Calculated properties

r²SCAN run on Mo3MgTe4 [P-1, No. 2] finished: magnetization M = 0.00 Bohr magnetons per atom
HSEsol run on alpha-Al2S3 [P61, No. 169] finished: magnetization M = 0.00 Bohr magnetons per atom
HSE06 run on Li2SrO2 [P-3m1] finished: magnetization M = 0.00 Bohr magnetons per atom
r²SCAN run on TiHfO4 [C2/c, No. 15] finished: magnetization M = 0.00 Bohr magnetons per atom
HSE06 run on AgAlSiS4 [I-4] finished: magnetization M = 0.00 Bohr magnetons per atom
r²SCAN+rVV10 run on MoSn7Cd8Cu16Te24Se8 [Cm, No. 8] (remark: the magnetic order is undecided) finished: magnetization M = 0.03 Bohr magnetons per atom
r²SCAN run on Ir16ZnSr7O48 [Cm, No. 8] finished: magnetization M = 0.00 Bohr magnetons per atom
HSE06+D3 run on MgCs2GeTe2Se2 [C2, No. 5] finished: magnetization M = 0.00 Bohr magnetons per atom
r²SCAN run on Re3MoCu5Te16 [P-42m, No. 111] finished: magnetization M = 0.00 Bohr magnetons per atom
r²SCAN run on CsAs2S3 [Pmmn, No. 59] finished: magnetization M = 0.00 Bohr magnetons per atom
r²SCANh run on 3R-FeCuO2 (remark: the magnetic order is undecided) finished: magnetization M = 0.00 Bohr magnetons per atom [experiment: saturation moment per atom 1.25 μB (delafossite, rhombohedral, powder, in a saturating field, 8 K, pulsed-field magnetization)]
r²SCAN run on SiO2 [Cmc21, No. 36] finished: magnetization M = 0.00 Bohr magnetons per atom
r²SCAN run on YTa3O9 [P21/m] finished: magnetization M = 0.00 Bohr magnetons per atom
r²SCAN run on Rh3PbO6 [Cmcm, No. 63] finished: magnetization M = 0.00 Bohr magnetons per atom
r²SCAN run on GaN [Pbca, No. 61] finished: magnetization M = 0.00 Bohr magnetons per atom
HSE06 run on α-TeO2 finished: magnetization M = 0.00 Bohr magnetons per atom
r²SCAN+rVV10 run on Zn3HgS4 [Pmn21, No. 31] finished: magnetization M = 0.00 Bohr magnetons per atom
r²SCAN run on Sc24NaSb6N21 [P-31m, No. 162] finished: magnetization M = 0.00 Bohr magnetons per atom
r²SCAN run on YFe5Ge [P4/nmm] (remark: the magnetic order is undecided) finished: magnetization M = 1.88 Bohr magnetons per atom
r²SCAN+rVV10 run on Be3ZnCd4S8 [P1, No. 1] finished: magnetization M = 0.00 Bohr magnetons per atom
r²SCAN run on MgNi3Cu2 [R3m] (remark: the magnetic order is undecided) finished: magnetization M = 0.10 Bohr magnetons per atom
r²SCAN+rVV10 run on TlTe2 [Pnnm] finished: magnetization M = 0.00 Bohr magnetons per atom
r²SCAN run on Ga2Ir2Si [Pbcn, No. 60] finished: magnetization M = 0.00 Bohr magnetons per atom
r²SCAN run on HfScLi2N3 [P21/c, No. 14] finished: magnetization M = 0.00 Bohr magnetons per atom
r²SCAN run on Rh3Co [P63/mmc, No. 194] finished: magnetization M = 0.96 Bohr magnetons per atom
HSE06 run on Nb3AgY12O28 [P2, No. 3] finished: magnetization M = 0.00 Bohr magnetons per atom
r²SCAN run on Sn3InZr2H4 [C2, No. 5] finished: magnetization M = 0.00 Bohr magnetons per atom
r²SCAN run on KBa2Y(CN2)4 [P422] finished: magnetization M = 0.00 Bohr magnetons per atom
r²SCAN+rVV10 run on Al2In3Cu3As2Se6 [I-43m, No. 217] finished: magnetization M = 0.00 Bohr magnetons per atom
r²SCAN+rVV10 run on Hf4In2C3Sb2 [P-3m1] finished: magnetization M = 0.00 Bohr magnetons per atom
HSEsol run on ZrCaBa2H2O4 [P4/mbm, No. 127] finished: magnetization M = 0.00 Bohr magnetons per atom
r²SCAN+rVV10 run on BiGa8As7 [F-43m, No. 216] finished: magnetization M = 0.00 Bohr magnetons per atom